With PBEsol+U, we obtain for CdZn2S2Se [Cm] a computed width of the largest electronic gap close to E_F of 1.376 eV and a computed occupied-unoccupied gap of 1.376 eV.
With TASK, we obtain for a (110)-oriented Mg₃Gd surface [Fm-3m, no. 225] (film thickness 7.7 Å) (remark: not the ground state) an electron spin polarization in an energy window around E_F of -20.85 % and a maximum spin magnetic moment on a single atom of 7.164 Bohr magnetons.
With r²SCAN, we obtain for magnesium on the indium site in Th₂Pd₂In [P4/mbm, no. 127] (substituted fraction x = 1/6) an energy of substitution of 0.8 eV.
Calculations on tellurium on the ruthenium site in Ba₂LaRuO₆ [R-3, no. 148] (substituted fraction x = 1/4) with r²SCAN (remark: not the ground state) yield a cell parameter a of 6.089 Å, a c-axis lattice parameter of 14.74 Å, a mean dopant-site bond length (CN = 6) of 1.933 Å and a relative variation of the volume per atom of 0.569 %.
Calculations on the (10-10) surface of Pb5CdS6 [P-3m1] (7.1 Å film) with PET-MAD-S 1.6 (machine-learned potential) yield a specific surface energy of 0.4 J m⁻².
With MACE-MPA-0 (machine-learned potential), we obtain for ScZrS [P4/nmm, no. 129] a heat of formation of -1.2 eV per atom.
Calculations on a (010)-oriented Ba₂NiB₂O₆ surface [C2/m, no. 12] (film thickness 7.9 Å) with AM05 yield a net spin moment of 0.2 μ_B/atom.
Calculations on a neutral missing sodium atom in Na₂PbGeSe₄ [Cm, no. 8] (32-atom cell, μ_i = μ_i(pure element)) with SG4 (remark: doubtful: it includes the strain energy of another functional's geometry) yield an E_f of 2.5 eV.
With r2SCAN+SOC, we obtain for a (10-10)-oriented ScPdP surface [P-62m, no. 189] (film thickness 11.3 Å) an electronic DOS in a window of about ±0.2 eV centered on the Fermi energy of 0.646 states/eV per atom.
Calculations on Mg₈Ag₂In [Imm2, no. 44] with r2SCAN+D3(BJ) yield an electronic DOS in a window of about ±0.4 eV centered on the Fermi energy of 0.305 states/eV per atom.
With r2SCAN+D3(BJ)-ATM, we obtain for a (110)-oriented Rh₂ZnGe surface [P4/mmm, no. 123] (film thickness 4.2 Å) a specific surface energy of 1.7 J m⁻².
Calculations on TaW₃Mo₄ [Immm, no. 71] with GGA-PBEsol yield a bulk modulus B of 287 GPa.
With HISS, we obtain for the (010) surface of Sr2ZnGeN [P21/m] (3.8 Å film) (remark: doubtful: it includes the strain energy of another functional's geometry) a specific surface energy of 0.6 J m⁻².
Calculations on a (010)-oriented Co₂P₂O₇ surface [P2₁/c, no. 14] (film thickness 9.7 Å) with HISS (remark: not the ground state) yield a maximum spin magnetic moment on a single atom of 2.717 Bohr magnetons.
Calculations on a (100)-oriented GeO₂ surface [Pnma, no. 62] (film thickness 4.8 Å) with GW (G0W0@r2SCAN) yield a computed minimum direct band gap of 6.199 eV. When bulk GeO2 (rutile, P42/mnm) is measured, the band gap is 4.6 eV (single crystal, spectroscopic ellipsometry).
Calculations on Ag₂Cr₂SnS₆ [C2/m, no. 12] with r²SCAN yield a computed band gap of 1.3 eV.